Simulation summary

GaN [P42/mnm, No. 136]
functional: r²SCAN
volume per atom: 11.9 Å^3/atom
experiment: GaN (P63mc): volume 11.52 Å³/atom (diffraction)